Simulation summary

According to r2SCAN meta-GGA, Sc2Si (Pnma) has an energy of formation of -0.65 eV per atom.
At the r2SCAN meta-GGA level, Sc₅Si₃ (P6₃/mcm) shows an energy of formation of -0.81 eV per atom. As measured, it has a formation enthalpy of -719.1 kJ/mol (solute-solvent drop calorimetry at 1473 K).
According to r2SCAN meta-GGA, CrB-type tantalum monoboride has an energy of formation of -0.88 eV per atom.
According to r2SCAN meta-GGA, Co6AlSi (P4/mmm) has an energy of formation of -0.24 eV per atom.
At the r2SCAN meta-GGA level, Ti₆ZnIn (P-6m2) shows an energy of formation of -0.12 eV per atom.
According to r2SCAN meta-GGA, ZrOsGe (P-62m) has an energy of formation of -0.69 eV per atom.
At the r2SCAN+rVV10 level, wurtzite-stannite Cu2CdGeS4 (Pmn21) shows an energy of formation of -0.52 eV per atom.
At the r2SCAN meta-GGA level, ordered Mg₀.₂₅Cd₀.₅Zn₀.₂₅Te (I-4) shows an energy of formation of -0.68 eV per atom.
According to r2SCAN meta-GGA, TiW₄ (C2/m) has an energy of formation of -0.06 eV per atom.
At the r2SCAN meta-GGA level, ScTa₂C₃ (P-3m1) shows an energy of formation of -0.80 eV per atom.
According to r2SCAN+rVV10, Hf₃Ta₂Ge₃ (P6₃/mcm) has an energy of formation of -0.69 eV per atom.
According to r2SCAN meta-GGA, CdGa₂SnAs₄ (I-4) has an energy of formation of -0.31 eV per atom.
According to r2SCAN meta-GGA, Mo₂Ni₆P₃ (Pmmn) has an energy of formation of -0.48 eV per atom.
According to r2SCAN meta-GGA, Hf₄N₃ (R-3m) has an energy of formation of -1.69 eV per atom.
At the r2SCAN meta-GGA level, Mn₆CoRu (Cmmm) shows an energy of formation of -0.14 eV per atom.
According to r2SCAN meta-GGA, Sc2O3 (R-3c) has an energy of formation of -3.82 eV per atom. When Sc2O3 (Ia-3) is measured, the formation enthalpy is -1870 kJ/mol.
At the r2SCAN meta-GGA level, La₈Ge₅Te (I-4) shows an energy of formation of -1.07 eV per atom.
At the r2SCAN meta-GGA level, Pr2BiO2 (I4/mmm) shows an energy of formation of -2.78 eV per atom.
According to r2SCAN+rVV10, Hf2SnC MAX phase (P63/mmc) has an energy of formation of -0.87 eV per atom.
According to r2SCAN meta-GGA, Sc₇Si₂Te₂ (Imm2) has an energy of formation of -0.87 eV per atom.
At the r2SCAN meta-GGA level, HgCd₂ (I4/mmm) shows an energy of formation of 0.00 eV per atom.
At the r2SCAN meta-GGA level, Hf₃SiO₈ (P-43m) shows an energy of formation of -3.56 eV per atom.
According to r2SCAN meta-GGA, Th₂Si (I4/mcm) has an energy of formation of -0.55 eV per atom.
At the r2SCAN meta-GGA level, 2H delafossite copper(I) aluminate shows an energy of formation of -2.29 eV per atom.